First-principles data

With LDA, we obtain for a neutral Pt-on-Ge antisite in Ti2Pt2SiGe in P-4m2 (24-atom cell) a mean radial displacement of the defect's first coordination shell (positive outward) of 0.110 Å and a maximum host-atom displacement of 0.113 Å.
Calculations on the neutral point defect V_Ta (site 1 of 2) in Ta₂W₂MoN₅ in P3m1, No. 156 (40-atom supercell, referenced to the pure elements) with PBEsol yield a defect formation enthalpy ΔHf of 0.85 eV.
Calculations on BaSrCd₄P₄ in C2/m, No. 12 with PBEsol yield a longitudinal sound speed in the polycrystalline material of 4.389 km/s, a polycrystalline transverse sound velocity of 2.535 km/s and a θD from the mean sound velocity of 290.7 K.
With Stillinger-Weber (force field), we obtain for Cd₄HgTe₅ in I4̄, No. 82 a volume of 33.9 Å³/atom.
With MACE-MPA-0 (machine-learned potential), we obtain for MoP2 in C2/m a volume of 14.8 Å³/atom.
With HSE06@PBE, we obtain for the (112̄0) surface of Cd₃Se₂Te in P3m1, No. 156 (6.7 Å thick) an E_vac − E_CBM of 3.93 eV.
With PET-OMAD-S (machine-learned potential), we obtain for InGaBi₂ in P3m1, No. 156 a volume of 34.8 Å³/atom.
With rigid-ion Morse (force field), we obtain for zinc metastannate in R32, No. 155 a single-crystal elastic constant C44 of 74.67 GPa, a polycrystalline Poisson's ratio ν (Hill average) of 0.296, a longitudinal sound speed in the polycrystalline material of 6.145 km/s, a polycrystalline transverse sound velocity of 3.309 km/s and a θD from the mean sound velocity of 492.5 K.
Calculations on HfWN₂ in P6̄m2, No. 187 with LAK yield a density of electronic states g(E) within roughly 0.4 eV on either side of the Fermi level of 0.145 states/eV per atom.
Calculations on NaLiTaNbO₆ in R3, No. 146 with PBEsol yield a volume of 11.3 Å³/atom.
With PBE, we obtain for the neutral point defect V_Si (next to 4 Ge) in Si₂CGe in P3m1, No. 156 (32-site supercell) (remark: doubtful) a density of electronic states g(E) within roughly 0.4 eV on either side of the Fermi level of 0.160 states/eV per atom.
With PBEsol, we obtain for AgFeAs in P4/nmm, No. 129 a calculated energy gap of 0.00 eV.
Calculations on the (111) surface of γ′-NbCo₃ (8.3 Å thick) with PBE yield a density of electronic states g(E) within roughly 0.2 eV on either side of the Fermi level of 1.567 states/eV per atom.
Calculations on the neutral point defect V_Pb in Li₂PbGeS₄ in I4̄2m, No. 121 (32-site supercell) with r2SCAN (remark: doubtful: the moment doesn't fit the electron count, so bands are partly filled on this k-mesh) yield a calculated maximum bandgap in the neighbourhood of the Fermi energy of 2.471 eV and a calculated gap between the highest occupied and lowest unoccupied levels of 0.000 eV. Experimentally, undoped Li2PbGeS4 (I-42m) has a band gap of 2.41 eV.
Calculations on the (100) surface of TiSi2-type titanium digermanide (5.0 Å thick) with PET-MAD-S 1.6 (machine-learned potential) yield a surface energy γ of 1.53 J/m².
With WC, we obtain for the (0001) surface of InCu3O2 in R-3m (13.1 Å film) an E_vac − E_CBM of 3.89 eV.